Computed values

Crystal & Symmetry & System & Method & Calculated E$_{gap}$ [eV] & expt. \\
\hline
Ce1 Co1 Si1 & P4/nmm & - & r2SCAN meta-GGA & 0.0 & band gap = 0 eV (a metal, no gap) \\
Al2 Ni1 Rh1 & Fm$\bar{3}$m & - & DFT-LDA & 0.0 & - \\
TiSnPtSe6 & Cm & - & HSE06 hybrid DFT & 1.2 & - \\
Au1 S2 Sb1 & Pnma & P = 3 GPa & vdW-DF-cx & 0.9 & - \\
Fe1 Ni1 Pt2 & P4/mmm & (001) plane strained biaxially by +0.75% & HSE06 hybrid DFT & 0.0 & - \\
O3 Pb1 Sn1 & P4mm & - & GW (G0W0@PBE) & 2.4 & O3 Pb1 Sn1 (Fd-3m): band gap = 2.8 eV (powder, UV-vis diffuse reflectance) \\
H1 N1 Zr1 & F$\bar{4}$3m & - & B1WC & 2.7 & - \\
Nb2 O6 Sc1 & P2$_{1}$ & - & SOGGA & 0.0 & - \\
Ni1 S1 Si1 & Pca2$_{1}$ & - & DFT-LDA & 0.4 & - \\
Hf3 O8 Zr1 & Amm2 & +3% (001) biaxial strain, out-of-plane dimension fixed & HISS & 6.5 & - \\
C4 Nb2 Ta1 Ti1 & P2/m & - & HSE06 hybrid DFT & 0.0 & - \\
Mo2 S6 Ti1 & Cm & (100) plane strained biaxially by +1% & GFN1-xTB (tight binding) & 0.2 & - \\